Simulation summary

formula, space group, case, method, remark, result, lab value
vanadium pentoxide (V2O5), I4/mmm, -, SevenNet-0 (machine-learned potential), -, volume 16.0 Å³/atom, V2O5 (Pmmn): volume 12.91 Å³/atom (diffraction)
Ta5NbN6, Imm2, -0.8% biaxial strain in the (001) plane, DFT-PBE, -, "density of states within about 0.4 eV of the Fermi level 0.117 states/eV per atom; energy relative to the unstrained cell 2.993 meV/atom; mean in-plane stress, positive in tension -5.128 GPa", -
LiAgS, Cmcm, -, MACE-MPA-0+D3(BJ) (machine-learned potential), -, shear modulus (Hill average) 13.23 GPa; Young's modulus (Hill average) 34.59 GPa; Poisson's ratio (Hill average) 0.307; longitudinal speed of sound in a polycrystal 3.200 km/s; transverse speed of sound in a polycrystal 1.689 km/s; elastic Debye temperature 216.4 K, -
PdNiSi2, Pmc21, -, DFT-PBEsol, -, volume 13.2 Å³/atom, -
hafnium ditelluride (HfTe2), P-3m1, -, PBE+D3(BJ), without LO-TO splitting, highest zone-center phonon frequency 185 cm-1, -
NiHfSi2, Pmn21, biaxially strained by +0.5% in the (001) plane, DFT-PBEsol, -, volume 13.9 Å³/atom, -
SnGeSi2O8, Imm2, +1.2% biaxial strain in the (100) plane, rigid-ion Morse (force field), -, "energy relative to the unstrained cell 4.249 meV/atom; mean in-plane stress, positive in tension 5.782 GPa", -
Cd6S5Se, P-3m1, -, PET-OMAD-S (machine-learned potential), -, lowest optical phonon at the zone centre (negative if imaginary) 39.26 cm⁻¹, -
ordered Sn0.5Ge0.5, P63mc, under uniaxial strain of -1.6% in the [11-20] direction, PET-OMat-S (machine-learned potential), -, lowest optical phonon at the zone centre (negative if imaginary) 33.54 cm⁻¹, -
ordered Hf0.25Zr0.75O2, P1, biaxially strained by -3% in the (001) plane, DFT-PBE, -, lattice constant a 5.024 Å; lattice constant b 5.074 Å; lattice constant c 5.503 Å; density 6.942 g/cm³; mean distance to the nearest neighbour 2.048 Å; shortest distance from Zr to its first shell of neighbours 2.011 Å, -
V2Te3, P-31c, -, DFT-PBEsol, -, net magnetic moment 0.68 μB/atom, -
MoNbS2Se2, P-6m2, biaxially strained by -3% in the (0001) plane, rev-vdW-DF2, -, lattice constant a 3.214 Å; lattice constant c 12.66 Å; density 6.026 g/cm³; mean distance to the nearest neighbour 2.489 Å; shortest distance from Nb to its first shell of neighbours 2.454 Å; longest distance from Nb to its first shell of neighbours 2.454 Å, -
MoSSe, P63mc, -, GFN1-xTB (tight binding), doubtful: it relaxed to a cell whose proportions differ from the given one's by over 8%, lowest optical phonon at the zone centre (negative if imaginary) 17.70 cm⁻¹, -
MoTiGeSi3, C2, biaxially strained by -2.25% in the (001) plane, DFT-PBE, -, density of states within about 0.2 eV of the Fermi level 0.397 states/eV per atom, -
cadmium telluride (CdTe), -, under uniaxial strain of -1.5% in the [111] direction, DFT-PBE, -, lattice constant a 6.604 Å; density 5.536 g/cm³; mean distance to the nearest neighbour 2.851 Å; shortest distance from Te to its first shell of neighbours 2.851 Å; longest distance from Te to its first shell of neighbours 2.863 Å; mean transverse strain 0.421 %, "unstrained CdTe (zinc blende, F-43m): a = 6.482 Å; unstrained CdTe (zincblende, F-43m): density 5.8 g/cm³ (300 K)"
tetragonal perovskite sodium tantalate, -, -, DFT-PBE, -, mean electron effective mass 0.43 m_e, -
SnMn3, I4/mmm, -, rSCAN, -, calculated band gap 0.00 eV, "SnMn3 (P63/mmc): band gap 0 eV (a metal, no gap)"
gallium phosphide (GaP), -, -, GFN1-xTB (tight binding), without LO-TO splitting, highest zone-center phonon frequency 300 cm-1, highest zone-centre phonon 364.2 cm⁻¹ (far-infrared ellipsometry)
TiSSe, -, "sheet, keeping the SnSSe lattice", DFT-r2SCAN, doubtful, ionization energy 6.19 eV, -
Al5BN6, P3m1, P = 5 GPa, PBE0@PBE, -, calculated smallest direct gap 6.464 eV, -
ordered Mo0.5W0.5S2, -, "sheet, uniaxial strain εyy = +1.5%, y in-plane and ⊥ shortest lattice vector", DFT-PBE, -, mean electron effective mass 0.38 m_e, -
HfTiN2, Pmmn, -1.5% biaxial strain in the (001) plane, DFT-r2SCAN, -, density of states within about 0.2 eV of the Fermi level 0.348 states/eV per atom, -
bismuth sulfide (Bi2S3), R-3m, under uniaxial strain of -1% in the [11-20] direction, PBEsol+D3(BJ), -, volume 24.2 Å³/atom, unstrained Bi2S3 (Pnma): volume 25.11 Å³/atom (diffraction)
Li2BiAsO6, P4/m, -, DFT-r2SCAN, doubtful, density of states within about 0.2 eV of the Fermi level 0.044 states/eV per atom, -
Sn2Ge2SSe3, Pm, +0.75% shear strain between [001] and [100], r²SCAN+rVV10, -, calculated band gap 1.02 eV, -
AlLuLaScO6, R3, keeping the ScLaBiAlO6 lattice, DFT (LDA), -, mean distance to the nearest neighbour 2.015 Å; mean distance from the Lu site to its 6 nearest neighbours 2.274 Å, -
AlScIn2N4, Cm, -, DFT-PBE, -, hole mass (harmonic mean over directions) 1.405 m_e; shear modulus (Hill average) 59.50 GPa; Young's modulus (Hill average) 156.3 GPa; Poisson's ratio (Hill average) 0.314; longitudinal speed of sound in a polycrystal 6.483 km/s, -
Ag6ZnCl8, Fm-3m, -, GFN1-xTB (tight binding), doubtful, hole mass (harmonic mean over directions) 0.994 m_e, -
ordered AlAs0.5Sb0.5, R3m, biaxially strained by +0.8% in the (10-10) plane, SevenNet-0 (machine-learned potential), -, volume 26.8 Å³/atom, -
cubic zinc sulfide, -, -, DFT-r2SCAN, without LO-TO splitting, highest zone-center phonon frequency 273 cm-1, "highest zone-centre phonon 277.5 cm⁻¹ (16 K, Raman scattering)"
ZrNbCN, P4/mmm, -, MS2, -, volume 11.8 Å³/atom, -
Pb4TeSe3, Pm-3m, -3.6% uniaxial strain along [111], PET-MAD-S 1.6 (machine-learned potential), -, lowest optical phonon at the zone centre (negative if imaginary) -38.51 cm⁻¹, -